{"compound": "CrMoN2", "space_group": "P3m1", "method": "rSCAN", "remark": "doubtful", "near-Fermi-level density of states (DOS, window half-width ≈ 0.2 eV) [states/eV per atom]": 0.539}
{"compound": "Nb2C", "space_group": "P-3m1", "method": "r²SCAN", "near-Fermi-level density of states (DOS, window half-width ≈ 0.2 eV) [states/eV per atom]": 0.332}
{"compound": "Ta2NbTi2C5", "space_group": "R3m", "system": "-1% uniaxial strain along [1-100]", "method": "PBEsol", "near-Fermi-level density of states (DOS, window half-width ≈ 0.2 eV) [states/eV per atom]": 0.303, "strain-induced change in total energy [meV/atom]": 1.664, "uniaxial tensile stress (negative in compression) [GPa]": -5.052}
{"compound": "RuTiLa2O6", "space_group": "P4/mmm", "system": "at 8 GPa", "method": "r²SCAN", "near-Fermi-level density of states (DOS, window half-width ≈ 0.2 eV) [states/eV per atom]": 0.252}
{"compound": "KMnH3", "space_group": "Pm-3m", "method": "LDA", "remark": "doubtful", "near-Fermi-level density of states (DOS, window half-width ≈ 0.2 eV) [states/eV per atom]": 0.404, "DOS spin polarization near E_F [%]": -65.43}
{"compound": "FeO", "space_group": "P42/mmc", "method": "PBE", "remark": "not the ground state", "near-Fermi-level density of states (DOS, window half-width ≈ 0.2 eV) [states/eV per atom]": 0.898, "mean Fermi speed [10⁵ m/s]": 1.745, "DOS spin polarization near E_F [%]": -65.89, "maximum local spin moment [Bohr magnetons]": 2.086, "lab value": "FeO (Fm-3m): ordered moment = 4.03 μB (for Fe, for the composition Fe₀.₉₉O, at 8 K, by neutron diffraction, on a powder)"}
{"compound": "VRuO4", "space_group": "Cmmm", "system": "+1% biaxial strain in the (001) plane, other dimensions held", "method": "LDA", "near-Fermi-level density of states (DOS, window half-width ≈ 0.2 eV) [states/eV per atom]": 0.584}
{"compound": "MoSiC2", "space_group": "P-4m2", "method": "PBEsol", "near-Fermi-level density of states (DOS, window half-width ≈ 0.2 eV) [states/eV per atom]": 0.686, "mean Fermi speed [10⁵ m/s]": 3.849}
{"compound": "WNbO4", "space_group": "Cmmm", "system": "+1.6% uniaxial strain along [010]", "method": "PBEsol", "near-Fermi-level density of states (DOS, window half-width ≈ 0.2 eV) [states/eV per atom]": 0.479, "strain-induced change in total energy [meV/atom]": 4.511, "uniaxial tensile stress (negative in compression) [GPa]": 8.324}
{"compound": "Ga3Sb2As", "space_group": "P3m1", "method": "PBEsol", "near-Fermi-level density of states (DOS, window half-width ≈ 0.2 eV) [states/eV per atom]": 0.040}
{"compound": "AlCuIr", "space_group": "C2/m", "method": "PBE+SOC", "near-Fermi-level density of states (DOS, window half-width ≈ 0.2 eV) [states/eV per atom]": 0.519}
{"compound": "Cu5La", "space_group": "P6/mmm", "system": "on the lattice of LaCo5", "method": "PBE", "near-Fermi-level density of states (DOS, window half-width ≈ 0.2 eV) [states/eV per atom]": 0.620}
{"compound": "ZnGeSi2N4", "space_group": "I-4", "method": "PBE", "near-Fermi-level density of states (DOS, window half-width ≈ 0.2 eV) [states/eV per atom]": 0.056}
{"compound": "ordered Ta0.4Nb0.6C", "space_group": "P-6m2", "system": "on the lattice of Ta2Nb3N5", "method": "PBEsol", "near-Fermi-level density of states (DOS, window half-width ≈ 0.2 eV) [states/eV per atom]": 0.732}
{"compound": "SrSbP", "space_group": "P4/nmm", "method": "LDA", "remark": "doubtful: the k-mesh, or the interpolation on it, may be too coarse", "near-Fermi-level density of states (DOS, window half-width ≈ 0.2 eV) [states/eV per atom]": 0.089}
{"compound": "Mn2In2N3Cl3", "space_group": "P-6m2", "method": "PBE+U", "near-Fermi-level density of states (DOS, window half-width ≈ 0.2 eV) [states/eV per atom]": 0.171, "DOS spin polarization near E_F [%]": 18.10, "maximum local spin moment [Bohr magnetons]": 4.366}